## MgAl$_{2}$GeSb$_{4}$ in I$\bar{4}$, no. 82
r²SCAN+rVV10 with independent particles and HSE06's gap, where absorption reaches 1 per μm results
remark: by direct transitions alone, 0.24 eV above the indirect gap
E(α = 1 μm⁻¹): 0.86 eV

## NaCdF3 in Pnma
HSE06 results
calculated minimum direct energy gap: 5.34 eV

## HTeO$_{2}$F in P2$_{1}$2$_{1}$2$_{1}$, no. 19
HSE06 with spin-orbit coupling results
uniaxial spin fraction at the CB edge (HSE06): 100 %
HSE06 spin splitting at the conduction band minimum: 28 meV
energy gap E$_{g}$ from the HSE06 hybrid functional with spin–orbit interaction: 5.04 eV
proportion of spin along one axis at the top of the valence band (HSE06 functional): 57 %
HSE06 spin splitting at the valence band maximum: 3 meV
α$_{R}$ (CBM, HSE06): 0.33 eV Å

## KNbS$_{2}$ in P6$_{3}$/mmc, no. 194
r²SCAN+rVV10 results
average volume per atom: 19.9 Å³/atom
experimental value: volume 19.65 Å³/atom (diffraction)